Calculated properties

With CHGNet 0.3.0 (machine-learned potential), we obtain for AgAlO2 [P63/mmc] (+0.5% biaxial strain in the (0001) plane) a V/N of 11.5 Å³ per atom. In experiments on unstrained AgAlO2 (P63/mmc), the volume is 11.09 Å³/atom (diffraction).

With LAK, we obtain for Pt3Se4Te2 [P3m1] a D(E) averaged from about 0.2 eV below to about 0.2 eV above EF of 0.242 states/eV per atom.

Calculations on Co2NiSi6 [I4/mmm] (under biaxial strain of -1.2% in the (001) plane) with DFT (PBE) yield a D(E) averaged from about 0.2 eV below to about 0.2 eV above EF of 0.256 states/eV per atom, a strain energy of 2.405 meV per atom and a direction-averaged in-plane stress σip (positive for tension) of -2.451 GPa.

Calculations on BaMgAsF [P4/nmm] with vdW-DF-cx yield a V/N of 23.1 Å³ per atom.

Calculations on MoTiN2 [P4/mmm] with PET-OMat-S (machine-learned potential) yield a Voigt–Reuss–Hill shear modulus of 83.43 GPa, a VRH-averaged elastic modulus E of 227.7 GPa, an elastic modulus C11 of 408.4 GPa, an elastic modulus C12 of 298.7 GPa, an elastic modulus C13 of 151.1 GPa and an elastic modulus C33 of 503.9 GPa.

With r²SCAN+rVV10, we obtain for AuIn2Sb2 [P-3m1] (at 2 gigapascals) a D(E) averaged from about 0.2 eV below to about 0.2 eV above EF of 0.514 states/eV per atom.

With TPSS, we obtain for fcc Cu a D(E) averaged from about 0.2 eV below to about 0.2 eV above EF of 0.296 states/eV per atom.

Calculations on NbMo3S7Se [P3m1] with DFT (PBEsol) (remark: doubtful: it includes the strain energy of another functional's geometry) yield a ΔEf of -0.96 eV per atom.

Calculations on Sn3Ge2SiN8 [Pm] (under uniaxial strain of +1.5% in the [100] direction, other dimensions fixed) with RPBE yield a me* of 0.19 m_0.

With PET-OMat-S (machine-learned potential), we obtain for TaNbRu5Rh [Pmm2] a lowest optical phonon frequency at Γ (imaginary shown as negative) of 104.2 cm⁻¹.

Calculations on CsYAg8 [C2/m] with DFT (PBE) yield a lattice parameter a of 13.81 Å, a length of lattice vector b of 4.704 Å, a cell length c of 9.077 Å, a calculated density of 6.393 g cm⁻³, a ⟨dNN⟩ of 2.925 Å and a ∠(a, c) of the conventional cell of 107.1 deg.

Calculations on Ge13C3 [Cm] with PET-OMat-S (machine-learned potential) yield a θD^el of 370.6 K.

With DFT (PBE), we obtain for TiSi2C2Sn [P3m1] a net magnetization of 0.06 μB per atom.

Calculations on SrCaZrVO6 [Pmmm] with DFT-LDA yield a D(E) averaged from about 0.2 eV below to about 0.2 eV above EF of 0.272 states/eV per atom, a spin polarization ratio near the Fermi energy of 78.92 % and a maximum local spin moment of 0.783 μB.

With DFT (PBE), we obtain for CaF2-type PtIn2 a V/N of 22.7 Å³ per atom. Measurements on it find a volume of 21.37 Å³/atom (diffraction).

With r2SCAN meta-GGA, we obtain for 2H-Si ((0001) biaxial strain, ε∥ = +3.6%, ε⊥ = 0) a strain energy of 37.87 meV per atom and a direction-averaged in-plane stress σip (positive for tension) of 7.732 GPa.

Calculations on GaVC2 [Cm] (+3% biaxial strain in the (001) plane) with DFT (PBEsol) yield a theoretical minimum direct band gap of 0.676 eV.

Calculations on CrRuCl3Br3 [R3] with rev-vdW-DF2 yield a calculated density of 4.356 g cm⁻³, a ⟨dNN⟩ of 2.405 Å, a lattice parameter a of 6.140 Å, a cell length c of 17.48 Å and a mean distance d_avg of the 6 nearest atoms from the Ru site of 2.435 Å.

Calculations on ZrNbGe4 [F222] with PET-MAD-S 1.6 (machine-learned potential) yield a Voigt–Reuss–Hill shear modulus of 90.12 GPa, a VRH-averaged elastic modulus E of 216.4 GPa, a Voigt-Reuss-Hill Poisson ratio ν_VRH of 0.201, a longitudinal wave velocity of the polycrystalline aggregate of 5.597 km s⁻¹, a polycrystalline transverse sound velocity of 3.426 km s⁻¹ and a θD^el of 437.0 K.

Calculations on wurtzite GaAs (under biaxial strain of -1.5% in the (0001) plane) with Tersoff (force field) yield a lowest optical phonon frequency at Γ (imaginary shown as negative) of 91.13 cm⁻¹.

With MACE-MPA-0 (machine-learned potential), we obtain for rutile MnF2 [P4_2/mnm] (remark: not the ground state; without LO-TO splitting) a highest-frequency Γ mode without LO–TO splitting of 364 cm⁻¹. As measured, it has a highest zone-centre phonon of 476 cm⁻¹ (rutile, single crystal, 298 K, B2g, highest Raman-active mode; infrared modes not listed, Raman scattering).

Calculations on SnSi4C5 [P3m1] (+0.8% biaxial strain in the (0001) plane) with PBE0@PBE yield a theoretical minimum direct band gap of 3.908 eV.

With MACE-MPA-0 (machine-learned potential), we obtain for fluorite-type SiO2 [Fm-3m] an energy difference ΔE with respect to the P41212 phase of 1159 meV per atom.

With DFT (PBEsol), we obtain for InGa3Al2N6 [Cm] (under uniaxial strain of +2% in the [010] direction) a V/N of 11.8 Å³ per atom.

With DFT (PBE), we obtain for Zr3GeO8 [I-42m] (+1.6% biaxial strain in the (001) plane) a V/N of 11.4 Å³ per atom. Measurements on unstrained Zr3GeO8 (I-42m) find a volume of 10.91 Å³/atom (diffraction).

Calculations on alpha-cristobalite-like CO2 [P4_12_12] (under biaxial strain of -2.4% in the (001) plane) with DFT (PBEsol) yield a me* of 0.86 m_0.

Calculations on a two-dimensional (2D) nanosheet of SnTe (uniaxially strained in-plane by +0.75%, normal to a shortest lattice vector) with DFT (PBE) yield a strain energy of 0.227 meV per atom and a uniaxial stress (tension positive) of 0.236 N/m.

With DFT (PBE), we obtain for cubic In2O3 a ΔEf of -1.59 eV per atom. In the lab, it shows a formation enthalpy of -907.1 kJ/mol (298 K).

With DFT (PBE), we obtain for Nb2AsP [Imm2] a D(E) averaged from about 0.2 eV below to about 0.2 eV above EF of 0.189 states/eV per atom.

With DFT (PBE), we obtain for BiAlO3 [R32] a V/N of 12.5 Å³ per atom.

With PET-MAD-S 1.6 (machine-learned potential), we obtain for TiWCN [P3m1] a Voigt–Reuss–Hill shear modulus of 161.0 GPa, a VRH-averaged elastic modulus E of 406.3 GPa, an elastic modulus C11 of 501.3 GPa, an elastic modulus C12 of 143.4 GPa, an elastic modulus C13 of 169.6 GPa and an elastic modulus C33 of 610.0 GPa.

Calculations on fluorite-type PtAl2 [Fm-3m] (on the lattice of PtGa2) with DFT (PBEsol) yield a lowest optical phonon frequency at Γ (imaginary shown as negative) of 231.3 cm⁻¹.